Calculated properties

Formula & Space group & Case & Method & Calculated bandgap energy [eV] & experimental value \\
\hline
(101) Mg$_{5}$PdAg$_{4}$ surface & No. 123 & t$_{film}$ = 12.7 Å & hybrid DFT (HSE06) & 0.00 & - \\
(11$\bar{2}$0) ordered Hg$_{0.6}$Zn$_{0.4}$Te surface & No. 160 & t$_{film}$ = 6.7 Å & HISS & 2.01 & - \\
Ga$_{2}$Al$_{2}$S$_{2}$TeSe$_{3}$ & No. 1 & - & DFT (PBEsol) & 1.81 & - \\
Sc7Co2Se2 & Imm2 & (010) surface, 20.7 Å film & optPBE-vdW & 0.00 & - \\
AgMnSe$_{2}$ & No. 164 & - & hybrid DFT (HSE06) & 0.00 & - \\
AgBSe$_{2}$ & No. 2 & - & v2-sregTM & 1.20 & - \\
Nb3WMo6 & P21/m & - & HSE03 & 0.00 & - \\
(110) Hg$_{2}$InSe surface & No. 12 & t$_{film}$ = 3.9 Å & DFT (r2SCAN) & 0.90 & - \\
(11$\bar{2}$0) FrNbF$_{6}$ surface & No. 148 & t$_{film}$ = 4.1 Å & HSEsol & 7.59 & - \\
Hf$_{4}$AuZnN$_{2}$ & No. 187 & - & DFT (PBEsol) & 0.00 & - \\
CaMn$_{4}$Ge$_{6}$ & No. 121 & - & HSEsol & 0.00 & - \\
Ti$_{7}$Rh & No. 71 & - & DFT (PBEsol) & 0.00 & - \\
(100) Cs$_{2}$ZrCl$_{4}$Br$_{2}$ surface & No. 12 & t$_{film}$ = 12.8 Å & hybrid DFT (HSE06) & 4.53 & - \\
Sn4Si3C & Cm & - & hybrid DFT (HSE06) & 0.00 & - \\
(100) InGa$_{3}$Al$_{2}$As$_{6}$ surface & No. 5 & t$_{film}$ = 6.1 Å & DFT (PBEsol) & 0.40 & - \\
(10$\bar{1}$1) TiAl surface & No. 166 & t$_{film}$ = 10.0 Å & hybrid DFT (HSE06) & 0.00 & bulk TiAl (P4/mmm): band gap 0 eV (metallic, no gap) \\
MgPt2Ga & P63/mmc & (10-10) surface, 11.0 Å film & HISS & 0.00 & - \\
Li$_{2}$TeI$_{6}$ & No. 148 & ultrathin sheet, 2-layer & MGGAC & 2.62 & - \\
(110) Ti$_{4}$Mo surface & No. 87 & t$_{film}$ = 10.1 Å & r2SCAN+D3(BJ)-ATM & 0.00 & - \\
Ti2MoAl3 & Cmmm & - & HSE12 & 0.00 & - \\
(110) Ta$_{5}$W$_{4}$Al surface & No. 123 & t$_{film}$ = 4.6 Å & hybrid DFT (HSE06) & 0.00 & - \\
(10$\bar{1}$1) Hf$_{2}$S surface & No. 194 & t$_{film}$ = 11.2 Å & DFT (PBEsol) & 0.00 & - \\
CaRhGa3 & I4mm & (100) surface, 8.4 Å film & hybrid DFT (HSE06) & 0.00 & - \\
WMoSi2 & P4mm & - & HSEsol & 0.00 & - \\